Computed values

We ran WC on Sc2AlN3 [I-4m2] and found that its hole effective mass mh* harmonically averaged over directions is 4.252 mₑ.

When LaFeAl₂O₆ [I-42m] is calculated with GGA-PBEsol (remark: not the ground state), the hole effective mass mh* harmonically averaged over directions is 0.898 mₑ and the maximum local spin moment is 3.704 μ_B.

When YAlO₃ (yttrium monoaluminate) [Imma] (+1.5% [001] uniaxial strain) is calculated with AM05, the hole effective mass mh* harmonically averaged over directions is 0.964 mₑ.

We ran LDA on PbMg2I6 [R3m] (-1.6% uniaxial strain along [0001]) and found that its hole effective mass mh* harmonically averaged over directions is 1.200 mₑ.

Measurements on WS2 (single layer, P63/mmc) find a hole mass of 0.39 m_e (monolayer, film, 300 K, parabolic fit of ARPES bands). When 2H-WS2 [P63/mmc] is calculated with r2SCAN+D3(BJ), the hole effective mass mh* harmonically averaged over directions is 0.643 mₑ.

We ran GGA-PBEsol on zinc-blende SiGe [F-43m] (+1.5% biaxial strain in the (001) plane) (remark: doubtful: the gap is so narrow that the bands may be inverted) and found that its hole effective mass mh* harmonically averaged over directions is 0.126 mₑ.

We ran LDA on ZnCr2O4 [I41/amd] (+2.25% biaxial strain in the (001) plane, other dimensions held) and found that its hole effective mass mh* harmonically averaged over directions is 2.364 mₑ and its maximum local spin moment is 2.605 μ_B.

We ran GGA-PBEsol on an ultrathin sheet of PtTe₂ (platinum ditelluride) (uniaxial Δa/a0 = +2.25%, with a the shortest lattice vector) and found that its hole effective mass mh* harmonically averaged over directions is 0.457 mₑ, its strain energy is 4.421 meV atom⁻¹ and its uniaxial membrane stress (negative in compression) is 1.400 N/m.

When an ultrathin sheet of Hf₃S₄Se₂ is calculated with WC, the hole effective mass mh* harmonically averaged over directions is 0.210 mₑ.

We ran GGA-PBE on Tl₃AsS₃ [R3m] (at a pressure of 0.5 GPa) (remark: doubtful) and found that its hole effective mass mh* harmonically averaged over directions is 0.478 mₑ.

When an ultrathin sheet of ZnPb₂O₃ (using the ZnSn₂O₃ cell parameters) is calculated with LDA (remark: doubtful), the hole effective mass mh* harmonically averaged over directions is 0.767 mₑ.

When SiC (6H, P63mc) is measured, the hole mass is 1 m_e (p-type, Hall measurements). When 6H-carborundum (biaxial ε∥ = -1%, (10-10) plane) is calculated with GGA-PBE, the hole effective mass mh* harmonically averaged over directions is 0.639 mₑ, the strain energy is 3.712 meV atom⁻¹ and the avg. in-plane stress (+ = tension) is -5.525 GPa.

We ran r²SCAN on SnGeSi2S8 [P3] and found that its hole effective mass mh* harmonically averaged over directions is 1.083 mₑ.

We ran GGA-PBE on BaPbHf₂O₆ [Pmm2] (remark: doubtful) and found that its hole effective mass mh* harmonically averaged over directions is 1.644 mₑ.

When In₂Ga₃Sc₃N₈ [Pm] is calculated with GGA-PBEsol, the hole effective mass mh* harmonically averaged over directions is 0.811 mₑ.

We ran GGA-PBEsol on B2 caesium iodide and found that its hole effective mass mh* harmonically averaged over directions is 0.971 mₑ.